Q: What does PBE+U give for SrCr2O5 in C2/m, No. 12?
A: The magnetic moment is 0.50 Bohr magnetons per atom.

Q: What does optB88-vdW give for B20 MnSi in P213?
A: The magnetic moment is 0.46 Bohr magnetons per atom.
In the lab, it shows a saturation moment per atom of 0.2 μB (cubic B20, single crystal, SQUID magnetometry).

Q: What does BLYP give for Fe6PtNi in P-6m2, No. 187?
A: The magnetic moment is 0.83 Bohr magnetons per atom.

Q: What does DFT-PBE give for PdPt2Ni in Pmmm, No. 47 (-3.6% strain along [010], no Poisson relaxation)?
A: The magnetic moment is 0.38 Bohr magnetons per atom.

Task: estimate the PBE+U result for Li3Co4BiO8 in C2/m, No. 12.
Answer: magnetic moment 0.00 Bohr magnetons per atom

Task: estimate the r2SCAN+rVV10 result for MgCr2S4 in Fd-3m (at 5 GPa).
Answer: magnetic moment 0.86 Bohr magnetons per atom

Task: estimate the DFT-PBE result for Bi2AlFeO6 in R3.
Answer: magnetic moment 0.50 Bohr magnetons per atom

Q: What does PBE+D3(BJ) give for TiPS3 in R-3?
A: The magnetic moment is 0.13 Bohr magnetons per atom.

Task: estimate the DFT-PBE result for FeCoPd2 in I-4m2, No. 119.
Answer: magnetic moment 1.35 Bohr magnetons per atom

Q: What does DFT-PBE give for CoAl in Pmm2, No. 25 (initialized in orthorhombic Pmm2)?
A: The magnetic moment is 0.41 Bohr magnetons per atom.

Q: What does DFT-r2SCAN give for AlV2O4 in Fd-3m, No. 227 (Fd-3m symmetry before optimization)?
A: The magnetic moment is 0.71 Bohr magnetons per atom.

Task: estimate the revTPSS result for Fe2Co3Au3 in P-4m2, No. 115.
Answer: magnetic moment 1.41 Bohr magnetons per atom

Q: What does PBE+U give for NiTlSbO4 in R-3, No. 148?
A: The magnetic moment is 0.00 Bohr magnetons per atom.

Q: What does optB88-vdW give for Mn2Fe2N in Cmmm, No. 65 (uniaxial strain ε = -1.5% along [001])?
A: The magnetic moment is 1.14 Bohr magnetons per atom.

Q: What does DFT-PBE give for Cs2AgTiF6 in Fm-3m, No. 225?
A: The magnetic moment is 0.10 Bohr magnetons per atom.

Q: What does PBE+U give for Na3Mn2VO8 in P-3m1?
A: The magnetic moment is 0.43 Bohr magnetons per atom.